{"compound": "ordered Sn0.5Si0.5O2", "space_group": "I4_1md, No. 109", "method": "MACE-MPA-0 (machine-learned potential)", "volume [Å³ per atom]": 10}
{"compound": "Al3NP2", "space_group": "P3m1", "method": "SevenNet-l3i5+D3(BJ) (machine-learned potential)", "volume [Å³ per atom]": 16}
{"compound": "ordered AlSe0.5S0.5", "space_group": "P-6m2, No. 187", "system": "(0001) plane strained biaxially by +4.5%", "method": "PBE+D3(BJ)", "volume [Å³ per atom]": 24}
{"compound": "CdSiMoO6", "space_group": "P312", "method": "PET-MAD-S 1.6 (machine-learned potential)", "volume [Å³ per atom]": 11}
{"compound": "In2GaSe2S2", "space_group": "P3m1, No. 156", "system": "2 GPa", "method": "r2SCAN+D3(BJ)", "volume [Å³ per atom]": 24}
{"compound": "gold", "space_group": "Fm-3m, No. 225", "method": "PET-OMat-S (machine-learned potential)", "volume [Å³ per atom]": 18, "experiment": "volume = 16.96 Å³/atom (diffraction)"}
{"compound": "GaNbC2", "space_group": "P63mc", "method": "PET-OMat-S (machine-learned potential)", "volume [Å³ per atom]": 14}
{"compound": "Ce2SrPbO6", "space_group": "R3, No. 146", "method": "DFT (PBEsol)", "volume [Å³ per atom]": 16}